Simulation summary

Compound	Symmetry	System	Theory	Result	experiment
rock-salt lithium chloride	-	+0.8% (110) biaxial strain	PBE+D2	average high-frequency dielectric constant 3.002; mean long-wavelength refractive index 1.733	unstrained LiCl (Fm-3m): refractive index = 1.662 (at 589.3 nm, immersion method); unstrained LiCl (rocksalt, Fm-3m): electronic permittivity = 2.7 (long-wavelength electronic)
Ba3TiO5	I4/mcm	at 16 GPa	HSE	computed band gap 3.87 eV	-
1T-TiTe2	P-3m1	-	r2SCAN+rVV10	volume per atom 27.4 Å³/atom	volume = 26.76 Å³/atom (diffraction)
rutile ruthenium(IV) oxide	-	biaxially strained by -3.6% in the (001) plane, cell otherwise fixed	GGA-PBEsol	density of states N(E) averaged over approximately EF ± 0.2 eV 0.496 states/eV per atom; strain-induced change in total energy 55.05 meV atom⁻¹; average in-plane normal stress (+ tensile, − compressive) -25.33 GPa	-